[PET-OMAD-S (machine-learned potential)] GaInN2 (space group #156) (remark: without LO-TO splitting): maximum zone-center phonon frequency (no LO-TO splitting) = 640 cm⁻¹
[WC] ZnCdTe2 (space group #160), -3.6% equibiaxial strain in (0001): direction-averaged hole mass m_h (harmonic mean) = 0.139 m_e
[PBE] Ti3SnO8 (space group #156): mean atomic volume = 25.9 Å³ per atom
[LDA] BiPtY (space group #216) (remark: without LO-TO splitting): maximum zone-center phonon frequency (no LO-TO splitting) = 172 cm⁻¹
[LDA] GaBN2 (space group #25), at 3 GPa: mean atomic volume = 10.2 Å³ per atom
[PBE] sinoite (Si2N2O): electron effective mass = 0.46 m_e
[MACE-MPA-0 (machine-learned potential)] rutile MgF2 (space group P42/mnm): mean atomic volume = 11.4 Å³ per atom [lab value: volume = 10.87 Å³/atom (diffraction)]
[PBE] Sc2CO (space group P-6m2): mass density = 3.447 g cm⁻³, mean NN distance = 2.201 Å, lattice constant a = 3.812 Å, c-axis length = 4.513 Å, average distance from the Sc site to its 5 nearest neighbors = 2.223 Å
[PBE] rhombohedral TiBaO3 (space group #160), at 12 GPa (remark: doubtful): shortest Ba–neighbor distance in the first coordination shell = 2.762 Å
[LDA] Ge7Si (space group #146), +1.5% shear, axes [0001] and [1-100]: mean NN distance = 2.416 Å, shortest Ge–neighbor distance in the first coordination shell = 2.376 Å, d_max from Ge to its first coordination shell = 2.487 Å
[PBEsol] W2V (space group #69), +1.6% equibiaxial strain in (001): electronic density of states near the Fermi level (within about 0.2 eV) = 0.550 states/eV per atom, average Fermi velocity = 6.236 10⁵ m/s, energy relative to the unstrained structure = 10.85 meV/atom, mean in-plane normal stress in the tension-positive convention = 7.022 GPa
[rev-vdW-DF2] CeYAl4 (space group F-43m): mean atomic volume = 20.6 Å³ per atom
[MACE-MPA-0+D3(BJ) (machine-learned potential)] Zn5CdS4Se2 (space group #156): bulk modulus K = 69 GPa
[MACE-MPA-0 (machine-learned potential)] WNbCN (space group #156), +1.5% equibiaxial strain in (0001): mean atomic volume = 10.8 Å³ per atom
[PBE] Pd2LaAs2 (space group #139): mean atomic volume = 19.9 Å³ per atom
[PBE] Ni2YB2C (space group #139): mean atomic volume = 10.9 Å³ per atom